DFT results

* monoclinic IrSi (space group P21/c, monoclinic), (010) surface plane, 20.5 Å film: hybrid DFT (HSE06) work function Φ 4.74 eV [expt.: IrSi (Pnma): work function 5.08 eV (photoemission in UHV)]
* monoclinic Ti3Nb2Ru5 (space group P2/m, monoclinic), (110) surface plane, 11.2 Å film: HISS work function Φ 3.58 eV
* Sr3Zn2Sn4, (110) film, about 9 Å thick (on the ordered crystal's own axes): DFT (PBEsol) work function Φ 3.24 eV
* rhombohedral TiCuAl2 (space group R-3m, rhombohedral), (11-20) surface plane, 5.6 Å film: hybrid DFT (HSE06) work function Φ 3.92 eV
* L12 Fe3Ni (space group Pm-3m, cubic), (111) surface plane, 8.0 Å film: DFT (PBEsol) work function Φ 5.11 eV
* tetragonal HfZr2CN2 (space group I4/mmm, tetragonal), (110) surface plane, 11.4 Å film: DFT (PBEsol) work function Φ 2.66 eV
* tetragonal Nb4WSi3 (space group I4/mcm, tetragonal), (101) surface plane, 11.2 Å film: SCAN+rVV10 work function Φ 4.12 eV
* tetragonal Hf4Ru5Sn (space group P4/mmm, tetragonal), (101) surface plane, 9.5 Å film: mTASK work function Φ 2.74 eV